Calculated properties

formula	symmetry	case	measured	method	remark	valence band maximum below the vacuum level [eV]
zinc-blende AlP(110) surface	-	5.8 Å thick film	-	DFT-HSE06	-	6.05
diamond cubic Si	Fd-3m	(110) surface, 7.7 Å film, hydrogen-capped	-	DFT-PBEsol	-	4.73
Ga3P2Sb	P3m1	(11-20) surface, 8.0 Å film	-	vdW-DF-C09	-	4.86
TlSe-type TlInS2(100) surface	I4/mcm, No. 140	15.5 Å thick film	-	DFT-r2SCAN	-	6.10
InGaAl2N4(11-20) surface	P3m1, No. 156	8.1 Å thick film	-	DFT-PBE	-	5.44
NaLuO2(001) surface	I41/amd, No. 141	7.5 Å thick film	-	vdW-DF-C09	-	4.21
fluorite-type SrF2(110) surface	-	8.2 Å thick film	SrF2 (Fm-3m): ionisation energy 10.96 eV (printed as work function, Fermi energy plus half the gap)	DFT-PBEsol	-	6.61
YInN2(001) surface	I41/amd, No. 141	9.3 Å thick film	-	DFT-HSE06	doubtful: the step to a band edge, which was taken from another method's bands, may not hold here	4.16
CaAgAs(11-20) surface	P63/mmc, No. 194	4.4 Å thick film	-	DFT-PBEsol	-	4.08
rhombohedral Sb2Se3	R-3m, No. 166	freestanding sheet, 1 layer thick	Sb2Se3 (orthorhombic, Pbnm setting, Pnma): ionisation energy 5.13 eV ((100) face, XPS valence band edge and secondary electron cut-off)	r2SCAN+D4	-	5.57
GeSe2	Fdd2	(010) surface, 16.1 Å film	-	DFT-r2SCAN	-	6.02
ordered MoS1.5Se0.5	-	freestanding sheet	-	DFT-r2SCAN	doubtful	6.14
wurtzite InP(10-10) surface	-	3.6 Å thick film	InP (F-43m): ionisation energy 5.7 eV (sum of gap and electron affinity)	DFT-PBEsol	-	5.30
Al3As2Sb	Imm2	(100) surface, 8.3 Å film	-	DFT-PBEsol	-	5.22
W2SeTe3	C2/m	sheet, 2 layers	-	DFT (LDA)	-	4.81
SnSi3	P3m1	(11-20) surface, 4.0 Å film, hydrogen-capped	-	DFT (LDA)	-	5.58
Hf2ZrS6	C2/m, No. 12	freestanding sheet, 2-layer stack	-	PBE+D3(BJ)	-	6.33
cubic KBH4(110) surface	F-43m, No. 216	4.7 Å thick film	-	DFT-r2SCAN	-	7.03
ZnGeAs2	-	(110)-cut slab, approximately 8 Å thick	-	LAK	-	5.15
La2S3	Pnma	(010) surface, 6.1 Å film	-	DFT (LDA)	-	5.18
InS	P63/mmc, No. 194	freestanding sheet, 2-layer stack	-	r2SCAN+D3(BJ)	-	6.36
MgS	-	(001)-cut slab, approximately 10 Å thick	-	DFT-r2SCAN	-	5.86
beta-CuAlO2(100) surface	-	7.8 Å thick film	-	PBEsol+U	-	5.69
Ga3AsSb2	I-4m2	(100) surface, 4.2 Å film	-	DFT-PBE	-	4.79